Compound, Space group, Case, Theory, Remark, Result, experiment
Pt2Se3Te, P-3m1, -2% biaxial strain in the (0001) plane, r²SCAN+D3(BJ), -, volume per atom 22.0 Å^3/atom, -
MoWSe4, -, "nanosheet, +0.8% uniaxial strain along a shortest lattice vector", PBEsol, -, frequency of the lowest Γ-point optical mode (negative values denote imaginary frequencies) 102.7 1/cm, -
lutetium nickel borocarbide (LuNi2B2C), "I4/mmm, tetragonal", -, RPBE, -, volume per atom 10.9 Å^3/atom, -
Ta2CSi, R-3m, -, PET-MAD-S 1.6 (machine-learned potential), -, bulk modulus B0 207 GPa, -
tantala (Ta2O5), "Pmm2, orthorhombic", -1% biaxial strain in the (001) plane, PBE, -, d_max from Ta to its first coordination shell 2.349 Å; (001) out-of-plane strain 0.671 %, -
Ga4Al2NAs5, P3m1, -, PBEsol, -, volume per atom 20.9 Å^3/atom, -
YScSi2O7, "C2, monoclinic", -, PBEsol, -, D_calc 3.759 g/cc; nearest-neighbor distance averaged over all atoms 1.731 Å; unit-cell parameter a 6.689 Å; lattice parameter b 8.676 Å; c 4.695 Å; conventional unit cell angle β 101.6 °, -
GaMn6GdGe5, "P6mm, hexagonal", -, PBE+U, -, unit-cell parameter a 5.190 Å; c 8.185 Å, -
Ti2Co3Si4, "P-3m1, trigonal", -, MACE-MPA-0 (machine-learned potential), -, formation energy -0.41 eV atom⁻¹, -
lanthanum ferrite (LaFeO3), "R-3c, rhombohedral", no spin, LDA, doubtful: it includes the strain energy of another functional's geometry, E − EFM (reference started ferromagnetic) 539.6 meV per Fe atom, -
HgZn3Se2Te2, P3m1, -1.5% biaxial strain in the (0001) plane, HSE06+D3(BJ), -, calculated Eg (direct) 0.317 eV, -
fluorite-type platinum dialuminide, "Fm-3m, cubic", -, PBE+SOC, -, D(E) averaged from about 0.2 eV below to about 0.2 eV above EF 0.396 states/eV per atom; Fermi velocity averaged over the Fermi surface 9.450 10⁵ m/s, -
α-germanium nitride, -, +3.6% uniaxial strain along [0001], LDA, -, calculated VBM–CBM gap 2.30 eV, -
Y2InScO6, "R3, rhombohedral", -3% biaxial strain in the (10-10) plane, PET-OMat-S (machine-learned potential), -, E_strain 15.91 meV per atom; average of the two in-plane principal stresses (tension taken as positive) -6.332 GPa, -
Ge3Sn, "P21/m, monoclinic", +1.6% biaxial strain in the (001) plane, r2SCAN, -, D(E) averaged from about 0.2 eV below to about 0.2 eV above EF 0.084 states/eV per atom; E_strain 4.756 meV per atom; average of the two in-plane principal stresses (tension taken as positive) 1.986 GPa, -
HfGe2TiO8, "C2/m, monoclinic", -2% biaxial strain in the (010) plane, r2SCAN, doubtful, E_strain 11.67 meV per atom, -
antifluorite lithium telluride, -, -, GW (G0W0@PBE), -, calculated VBM–CBM gap 3.71 eV, -
Cd3SnSe2Te2, "P4mm, tetragonal", +1% biaxial strain in the (001) plane, LDA, -, volume per atom 25.5 Å^3/atom, -
Al4Se3S, P3m1, -, PBE+D3(BJ), -, second-order elastic constant C13 9.77 GPa; second-order elastic constant C33 35.76 GPa; second-order elastic constant C44 9.04 GPa, -
aluminum antimonate (AlSbO4), "P3121, trigonal", at 1.5 GPa, PET-MAD-S 1.6 (machine-learned potential), -, volume per atom 14.7 Å^3/atom, -
PbSi2, C2/m, -, PBE, -, avg. NN distance at the Pb site (4 neighbors) 2.761 Å, -
NbVCN, "P3m1, trigonal", "+3% biaxial strain in the (11-20) plane, other dimensions held", PBEsol, -, D(E) averaged from about 0.2 eV below to about 0.2 eV above EF 0.539 states/eV per atom; Fermi velocity averaged over the Fermi surface 3.300 10⁵ m/s, -
FePt3, "P4/mmm, tetragonal", +1.6% uniaxial strain along [100], LDA, -, net magnetic moment μ 0.00 Bohr magnetons per atom, "unstrained FePt3 (disordered, Fm-3m): saturation moment per atom 1 μB (disordered by plastic deformation, 24.9 at.% Fe)"
Ge2As2STe4, Cm, on the lattice of Ge2Sb2STe4, PBE, -, nearest-neighbor distance averaged over all atoms 2.596 Å; avg. NN distance at the As site (6 neighbors) 3.023 Å, -
hafnia (HfO2), "P42/nmc, tetragonal", -, PBE, without LO-TO splitting, maximum zone-center phonon frequency (no LO-TO splitting) 665 1/cm, HfO2 (P21/c): highest zone-centre phonon 773 cm⁻¹ (Raman scattering)
Cd3S2Te, "P3m1, trigonal", -3% biaxial strain in the (0001) plane, Stillinger-Weber (force field), -, frequency of the lowest Γ-point optical mode (negative values denote imaginary frequencies) 57.94 1/cm, -
Ni2GeSi, "Pmn21, orthorhombic", +3% uniaxial strain along [100], LDA, -, D(E) averaged from about 0.2 eV below to about 0.2 eV above EF 0.247 states/eV per atom; E_strain 3.909 meV per atom; longitudinal stress in uniaxial tension (+) or compression (−) 3.117 GPa, -
ZnCdS2, "P3m1, trigonal", -, PBE+D3(BJ), -, electron effective mass 0.15 mₑ, -
lithium thioindate (LiInS2), "P3m1, trigonal", -, PET-MAD-S 1.6 (machine-learned potential), -, second-order elastic constant C44 11.38 GPa; Voigt-Reuss-Hill Poisson ratio ν_VRH 0.317; polycrystalline longitudinal elastic wave velocity vl 4.143 km s⁻¹; polycrystalline shear wave velocity 2.144 km s⁻¹; Debye characteristic temperature from elastic data 251.8 K, -
titanium dioxide (TiO2), "P3221, trigonal", -, SevenNet-l3i5+D3(BJ) (machine-learned potential), -, E − E(P3121) -0.52 meV per atom, -
CrZrN2, "P4/mmm, tetragonal", -, PBEsol, -, D(E) averaged from about 0.2 eV below to about 0.2 eV above EF 0.352 states/eV per atom; Fermi velocity averaged over the Fermi surface 5.803 10⁵ m/s; spin polarization near EF 16.22 %; Hill shear modulus 155.2 GPa; Hill-averaged Young's modulus 384.5 GPa; second-order elastic constant C11 470.6 GPa, -
Ni2CoFe3, "P4/mmm, tetragonal", "+2% biaxial strain in the (001) plane, other dimensions held", PBE, -, net magnetic moment μ 1.81 Bohr magnetons per atom, -